* beta-NaFeO2-type MgSiN$_{2}$, -0.8% (001) biaxial strain: M06-SX computed bandgap energy 6.1 eV [experiment: unstrained MgSiN2 (wurtzite-type superstructure, orthorhombic, Pna21): band gap = 5.6 eV (powder, X-ray absorption and emission spectroscopy)]
* Zn$_{2}$CaP$_{2}$ [P$\bar{3}$m1, no. 164], +3% axial strain in the [11$\bar{2}$0] direction: r²SCAN lattice constant a 4.026 Å, c 6.772 Å, crystallographic density D$_{x}$ 3.997 g/cm^3, average nearest-neighbor distance ⟨d$_{NN}$⟩ 2.521 Å, shortest Zn–neighbor distance in the first coordination shell 2.422 Å, first-shell Zn bond distance (max.) 2.508 Å [experiment: unstrained Zn2CaP2 (trigonal P-3m1 Zintl phase): a = 4.038, c = 6.836 Å (powder X-ray diffraction refinement)]
* MgIn3O [Pm-3m]: TM formation energy per atom -0.2 eV atom⁻¹
* CsKSb2SSe3 [P1], -0.75% biaxial strain in the (001) plane: PBEsol atomic volume 35 Å³ per atom
* Ba1 Ca1 Mo4 O8 [Amm2, #38]: r²SCAN electronic DOS in a window of about ±0.4 eV centered on the Fermi energy 0.303 states/eV per atom, ω$_{max}$(Γ) of the simulation cell 609.6 1/cm, mixing energy relative to CaMo$_{2}$O$_{4}$ and BaMo$_{2}$O$_{4}$ in the Cmcm structure 2.326 meV/atom
* HfPdGa [P-6m2]: SG4 formation energy per atom -0.7 eV atom⁻¹
* Rb2TlInBr4 [P2/m]: HISS+SOC computed lowest direct band-gap energy E$_{dir}$ 3.679 eV
* alpha-TeO2 [P41212]: HSE06 computed lowest direct band-gap energy E$_{dir}$ 4.207 eV [experiment: smallest direct gap = 3.79 eV (alpha-TeO2 (paratellurite), powder, diffuse reflectance spectroscopy)]
* Ni2Co3Pd [P-6m2]: EAM (force field) lowest q = 0 optical phonon frequency ν$_{opt}$ (minus sign if imaginary) 57.33 1/cm
* HfNbO4 [I-4m2], at 16 GPa: HSE06 electronic DOS in a window of about ±0.2 eV centered on the Fermi energy 0.455 states/eV per atom
* Pd$_{5}$Hf [Cmmm, no. 65]: r²SCAN crystallographic density D$_{x}$ 12.64 g/cm^3, average nearest-neighbor distance ⟨d$_{NN}$⟩ 2.774 Å, lattice constant a 3.996 Å, cell length b 11.71 Å, c 3.992 Å, ⟨d⟩ from the Hf site to its 12 NNs 2.793 Å
* V2Cr3 [I4/mmm]: PBEsol lowest q = 0 optical phonon frequency ν$_{opt}$ (minus sign if imaginary) 138.4 1/cm
* MnSr$_{2}$SO$_{6}$ [Fm$\bar{3}$m, no. 225]: HSE06 (remark: not the ground state; doubtful) directionally averaged hole effective mass (harmonic mean) 0.891 m₀
* 2-MnP$_{4}$, -2% (010) biaxial strain: HSE06 lowest q = 0 optical phonon frequency ν$_{opt}$ (minus sign if imaginary) 175.3 1/cm
* CaAgIn2 [R3m]: PET-OMAD-S (machine-learned potential) atomic volume 25 Å³ per atom
* ZnO [F-43m], -2.4% uniaxial strain along [001]: rSCAN energy difference ΔE with respect to the unstrained lattice 1.337 meV/atom, applied uniaxial stress (σ > 0 for tension) -1.330 GPa